First-principles data

Within DFT (LDA), ordered AlP0.25As0.5Sb0.25 (space group Pm) is found to have a volume per atom of 23.1 A^3/atom.
Within DFT-r2SCAN, HfWVC3 (space group P-3m1) (at 15 GPa) is found to have a volume per atom of 10.1 A^3/atom.
Within DFT-PBE, Sn2Pb3Si3 (space group R3m) is found to have a volume per atom of 32.4 A^3/atom.
HfVO4 (space group P4/mmm) was studied in DFT-PBEsol, where its volume per atom equals 9.6 A^3/atom.
Within PET-OMAD-S (machine-learned potential), In2AlP3 (space group P-3m1) is found to have a volume per atom of 18.8 A^3/atom.
Within rigid-ion Morse (force field), ordered Ge0.5Si0.5O2 (space group P2_1/c) (under uniaxial strain of +2.25% in the [001] direction) is found to have a volume per atom of 9.0 A^3/atom.
Experiment gives SrTiO3 (Pm-3m) a volume of 11.85 Å³/atom (diffraction). cubic SrTiO3 (space group Pm-3m) was studied in PET-OMat-S (machine-learned potential), where its volume per atom equals 12.3 A^3/atom.
Within DFT-PBE, ScBiFe2O6 (space group R3) (ferromagnetic) is found to have a volume per atom of 12.3 A^3/atom.
ordered CrSe0.5Te0.5 (space group Amm2) ((100) biaxial strain, ε = -0.75%) was studied in MACE-MPA-0 (machine-learned potential), where its volume per atom equals 21.2 A^3/atom.
Within DFT-PBEsol, MnFePd3Ni3 (space group P4mm) ((001) biaxial strain, ε = -0.5%) is found to have a volume per atom of 12.5 A^3/atom.
ScCuF4 (space group R-3m) was studied in SevenNet-0 (machine-learned potential), where its volume per atom equals 12.5 A^3/atom.
W2MoSi4Ge2 (space group C2) ((001) biaxial strain, ε = -3.6%) was studied in DFT (LDA), where its volume per atom equals 13.1 A^3/atom.